DFT results

Ni7Si (space group Fm-3m, cubic)
functional: DFT (LDA)
magnetization M: 0.27 μB/atom

MnPtPdCu (space group F-43m)
functional: AM05
remark: not the ground state
magnetization M: 1.09 μB/atom

TiTa2Se4 (space group C2/m)
functional: DFT-PBEsol
magnetization M: 0.14 μB/atom

SrCaFeN2 (space group C2/m, monoclinic), [100] axis strained by -2.25%, remaining dimensions unchanged
functional: DFT-r2SCAN
magnetization M: 0.00 μB/atom

V2Pd2GeSi (space group Pmc2_1, orthorhombic)
functional: HSEsol
magnetization M: 0.70 μB/atom

RuNi2Ga (space group P4/mmm), on the lattice of FeNi2Ga
functional: DFT-PBEsol
remark: doubtful
magnetization M: 0.00 μB/atom

Mg7MnO8 (space group P4/mmm), +1% uniaxial strain along [110]
functional: LDA+U
magnetization M: 0.31 μB/atom

BaLaFeTiO6 (space group I-4, tetragonal)
functional: DFT-r2SCAN
remark: not the ground state
magnetization M: 0.50 μB/atom

LaFeSe3 (space group Pnma, orthorhombic), alternating spin-up and spin-down (110) planes
functional: DFT-PBEsol
magnetization M: 0.00 μB/atom

MnGe2F6 (space group P-1, triclinic)
functional: r2SCAN+rVV10
magnetization M: 0.56 μB/atom

gamma′-Ni3Al, biaxial ε_∥ = +2%, (001) plane
functional: AM05
magnetization M: 0.16 μB/atom
experiment: unstrained Ni3Al (L12, Pm-3m): saturation moment per atom = 0.0575 μB

MgBeMn4Se6 (space group P3m1, trigonal)
functional: DFT-PBEsol
magnetization M: 1.64 μB/atom

FeCo4Pt6Mn (space group Pmm2, orthorhombic)
functional: DFT-PBEsol
magnetization M: 1.32 μB/atom

CrPt2Cd (space group P4/mmm), on the lattice of CrPt2Ag
functional: BEEF-vdW
magnetization M: 0.00 μB/atom

MnGe (space group P2_13, cubic)
functional: HSE12s
magnetization M: 1.57 μB/atom
experiment: saturation moment per atom = 1 μB (cubic B20 (FeSi type), ceramic, high-field magnetisation)

scheelite GdAsO4, same cell size and shape as GdTaO4
functional: HSE12
magnetization M: 1.17 μB/atom

FeCoCd (space group P6_3/mmc, hexagonal)
functional: TM
magnetization M: 1.38 μB/atom

γ-MnS (space group P6_3mc, hexagonal), at p = 3 GPa
functional: DFT-r2SCAN
remark: not the ground state
magnetization M: 2.50 μB/atom

V2RhS4Se2 (space group P3m1, trigonal)
functional: r2SCAN+rVV10
magnetization M: 0.21 μB/atom

Pd12CoSn3 (space group P4/mmm, tetragonal)
functional: optPBE-vdW
magnetization M: 0.20 μB/atom

MnCo3Ga2 (space group P-3m1, trigonal), +1.2% strain applied along the [1-100] axis
functional: DFT-PBEsol
magnetization M: 0.72 μB/atom

Fe2NiZnC (space group P4/mmm)
functional: WC
magnetization M: 0.61 μB/atom

Ti2Co8NiGa (space group P3m1, trigonal)
functional: DFT-r2SCAN
remark: doubtful
magnetization M: 0.90 μB/atom

Co2Pt3Cu2 (space group R3m, rhombohedral)
functional: rMS-RPBEl
magnetization M: 0.61 μB/atom

FeCo4Pt (space group F-43m, cubic)
functional: DFT-PBEsol
magnetization M: 1.68 μB/atom

CoNi2Ga (space group P4/mmm), -3% biaxial strain in the (001) plane
functional: AM05
magnetization M: 0.42 μB/atom

GdRhGa (space group P-62m, hexagonal), same cell size and shape as LaRhGa
functional: BEEF-vdW
magnetization M: 2.36 μB/atom

NbMn2S6 (space group C2/m, monoclinic)
functional: DFT-HSE06
magnetization M: 0.76 μB/atom

Hf2MnTe4 (space group C2/m, monoclinic)
functional: DFT-r2SCAN
magnetization M: 0.55 μB/atom

MnTiVO4 (space group Cm, monoclinic)
functional: DFT-r2SCAN
magnetization M: 0.38 μB/atom

BaLaFeTaO6 (space group I-4, tetragonal), -1.6% strain applied along the [100] axis
functional: DFT-r2SCAN
magnetization M: 0.40 μB/atom

MnFe7B8 (space group Cm)
functional: DFT-r2SCAN
magnetization M: 1.07 μB/atom